Simulation summary

[MACE-MPA-0 (machine-learned potential)] α-quartz SiO2 (P3221): average volume per atom = 13.4 Å³/atom [experiment: volume 12.55 Å³/atom (diffraction)]
[PET-MAD-S 1.6 (machine-learned potential)] aluminum gallium arsenide Al2GaAs3 (I-4m2): average volume per atom = 22.9 Å³/atom
[MACE-MPA-0 (machine-learned potential)] behierite (BTaO4): average volume per atom = 9.0 Å³/atom [experiment: volume 8.82 Å³/atom (diffraction)]
[MEAM (force field)] intermetallic CrFe3 (Fm-3m): average volume per atom = 11.8 Å³/atom